Calculated properties

Experiment gives BaSnO3 (Pm-3m) a = 4.116 Å (cubic perovskite). When cubic BaSnO3 (Pm-3m) is calculated with revPBE+D3, the lattice parameter a is 4.153 Å.

Experimentally, HfNiSn (F-43m) has a = 6.08 Å (half-Heusler, synchrotron powder XRD). We ran HSE06+D3 on half-Heusler HfNiSn (F-43m) and found that its lattice parameter a is 5.993 Å.

Experimentally, LiYF4 (I41/a) has a = 5.175, c = 10.74 Å (scheelite type). When scheelite LiYF4 is calculated with revPBE, the lattice parameter a is 5.303 Å and the length of lattice vector c is 10.934 Å.

When alpha-CaB4O7 is calculated with r2SCAN+D3, the lattice parameter a is 7.758 Å, the unit cell dimension b is 9.870 Å, the length of lattice vector c is 14.349 Å and the beta is 121.64 degrees.

In the lab, LiCu3TiS4 (P-43m) shows a = 5.506 Å (single crystal, 293 K, single-crystal X-ray diffraction). When LiCu3TiS4 (P-43m, cubic) is calculated with revPBE, the lattice parameter a is 5.576 Å.

When Ca3Fe2Si3O12 (Ia-3d) is measured, a = 12.048 Å (298 K, X-ray powder diffraction). When andradite (Ca3Fe2Si3O12) is calculated with PBE0, the lattice parameter a is 12.063 Å.

Measurements on EuIn2As2 (P63/mmc) find a = 4.207, c = 17.849 Å (hexagonal, single crystal, 150 K, single-crystal X-ray diffraction). We ran DFT-LDA on EuIn2As2 (P63/mmc, hexagonal) and found that its lattice parameter a is 4.171 Å and its length of lattice vector c is 17.204 Å.

In experiments on CrH (P63/mmc), a = 2.727 Å (hcp). When anti-NiAs-type CrH is calculated with GGA-PBE, the lattice parameter a is 2.674 Å and the length of lattice vector c is 4.344 Å.

Experiment gives Mg3Sb2 (P-3m1) a = 4.55, c = 7.22 Å (powder X-ray diffraction). We ran HSE on trigonal Mg3Sb2 and found that its lattice parameter a is 4.571 Å and its length of lattice vector c is 7.220 Å.

When Ca(OH)2 (P-3m1) is measured, a = 3.592, c = 4.906 Å (Cd(OH)2 type, 293 K, neutron diffraction). When Ca(OH)2 (P-3m1, trigonal) is calculated with r²SCAN, the lattice parameter a is 3.584 Å and the length of lattice vector c is 4.838 Å.

Experimentally, Ag (Fm-3m) has a = 4.08 Å. When Ag is calculated with OFR2, the lattice parameter a is 4.066 Å.

Measurements on BaCuSF (P4/nmm) find a = 4.123, c = 9.033 Å. We ran revPBE on BaCuSF (P4/nmm) and found that its lattice parameter a is 4.172 Å and its length of lattice vector c is 9.195 Å.

Experiment gives Zr5Pb3 (P63/mcm) a = 8.529, c = 5.864 Å (D8_8). We ran SCAN on Zr5Pb3 (P63/mcm, hexagonal) and found that its lattice parameter a is 8.594 Å and its length of lattice vector c is 5.853 Å.

As measured, RbBr (Fm-3m) has a = 6.889 Å (fcc, 298 K). We ran r2SCAN+D3 on rock salt RbBr (Fm-3m, cubic) and found that its lattice parameter a is 6.865 Å.

Experimentally, CdMoTeO6 (P-421m) has a = 5.284 Å (tetragonal). We ran HSE on CdMoTeO6 (P-421m, tetragonal) and found that its lattice parameter a is 5.279 Å and its length of lattice vector c is 9.383 Å.

In experiments on TmTe (Fm-3m), a = 6.35 Å (NaCl structure). When rock-salt TmTe (Fm-3m) (4f electrons in the valence) is calculated with LDA+U, the lattice parameter a is 6.184 Å.